First-principles data

crystal & space group & method & formation energy per atom [eV/atom] & experiment \\
\hline
boron suboxide & No. 166 & r²SCAN & -0.75 & - \\
cubic lutetium dihydride & - & BLYP & -0.63 & formation enthalpy = -49.5 kcal/mol (from dissociation pressures) \\
NaBaP3O9 & P212121 & GGA-PBE & -2.42 & - \\
orpiment (As2S3) & P21/c & HSEsol & -0.16 & formation enthalpy = -85.8 kJ/mol, or -0.178 eV/atom (α, orpiment, 298.15 K) \\
B$_5$BaKO$_9$ & No. 14 & r²SCAN & -2.73 & - \\
D022 VPt3 & I4/mmm & PET-OMat (a learned potential that was trained on PBE), at its own relaxed structure and not DFT's & -0.46 & formation enthalpy = -110 kJ/mol, or -0.284 eV/atom (direct synthesis calorimetry at 1473 K) \\
B2 MgY & - & LAK & -0.13 & formation enthalpy = -25.3 kJ/mol (by calorimetry) \\
F$_6$GdK$_3$ & No. 14 & revPBE & -3.22 & - \\
As$_2$Mn$_2$Sr & No. 164 & SCAN & -0.85 & - \\
strontiofluorite (strontium fluoride) & - & LDA & -4.20 & formation enthalpy = -1216.3 kJ/mol (298 K) \\
thallium bismuth telluride & No. 166 & r²SCAN & -0.36 & - \\
thallium lead iodide & No. 63 & r2SCAN+D3 & -0.75 & - \\
GeLi$_2$Zn & No. 216 & GGA-PBEsol & -0.34 & - \\
α-tellurium dioxide & - & GGA-PBE & -0.98 & formation enthalpy = -77.58 kcal/mol (291 K) \\
MnP-type NiSi & Pnma & LDA & -0.61 & formation enthalpy = -86.3 kJ/mol \\
monoclinic germanium phosphide & - & SCAN & -0.01 & formation enthalpy = -21 kJ/mol (298.15 K) \\